DFT results

At the DFT (r2SCAN) level, monoclinic Pd2S2SeTe [Pc, no. 7] ([001] axis strained uniaxially by +2.4%) shows a lattice parameter a of 5.696 Å, a b of 5.842 Å, a crystal density of 5.673 g/cm³, a mean nearest-neighbour (NN) spacing of 2.336 Å, a min. S–1NN distance of 2.263 Å and a maximum first-shell S–neighbour separation r_max of 2.428 Å.
According to DFT-PBE, Ta [Im-3m] (at 5 GPa) has a density of electronic states g(E) within roughly 0.2 eV on either side of the Fermi level of 1.317 states/eV per atom, a mean Fermi velocity ⟨v_F⟩ of 6.063 10⁵ m/s, an intraband plasma frequency ω_p (isotropic average) of 8.983 eV and a mean ρ_0 × λ over crystal directions of 4.168 10⁻¹⁶ Ω m². As measured, Ta (Im-3m) at ambient pressure has a plasma energy of 7.2 eV (295 K, Drude fit).
According to MACE-MPA-0 (machine-learned potential), AlIn2GaO6 [R3] has a formation energy from the elements of -2.1 eV/atom.
According to DFT (LDA), hexagonal Co2GeP [P-6m2, no. 187] has a density of electronic states g(E) within roughly 0.2 eV on either side of the Fermi level of 0.574 states/eV per atom and a mean Fermi velocity ⟨v_F⟩ of 5.158 10⁵ m/s.
At the DFT-PBE level, cubic potassium hexafluorosilicate (uniaxial ε_[001] = +1.6%, ε_⊥ = 0) shows a theoretical smallest valence-to-conduction band gap at the same k-point of 7.100 eV. Experimentally, unstrained K2SiF6 (Fm-3m) has an optical gap of 9.6 eV (powder, 7.3 K, exciton peak in synchrotron VUV luminescence excitation spectrum).
According to PET-OMAD-S (machine-learned potential), trigonal NbReS2Se2 [P3m1, no. 156] (remark: doubtful: it includes the strain energy of another functional's geometry) has a formation energy from the elements of -0.6 eV/atom.
At the mBJ level, Ge2N2O [Cmc21] (+2% biaxial strain in the (001) plane) shows a theoretical smallest valence-to-conduction band gap at the same k-point of 3.751 eV.
According to DFT-PBE, cubic CsI6RbSn [F-43m, no. 216] has a formation energy from the elements of -1.0 eV/atom.
At the DFT-PBE level, monoclinic HfO5Ti2 [Cm, no. 8] (+1.2% equibiaxial strain in (001)) shows a density of electronic states g(E) within roughly 0.4 eV on either side of the Fermi level of 0.375 states/eV per atom.
According to DFT (r2SCAN), TiGe [P63/mmc] has a density of electronic states g(E) within roughly 0.2 eV on either side of the Fermi level of 0.346 states/eV per atom and a mean Fermi velocity ⟨v_F⟩ of 4.094 10⁵ m/s.
According to DFT-PBEsol, trigonal NiPtRu2 [P3m1, no. 156] (-1.5% (0001) biaxial strain, out-of-plane dimension fixed) has a mean Fermi velocity ⟨v_F⟩ of 3.268 10⁵ m/s, an E_strain of 13.68 meV/atom and a half-trace of the in-plane stress tensor (compression negative) of -11.43 GPa.
According to DFT-PBE, Pb3HfZr2S9 [Cmmm] (remark: doubtful) has a m_h* (harmonic average over directions) of 0.798 m_0.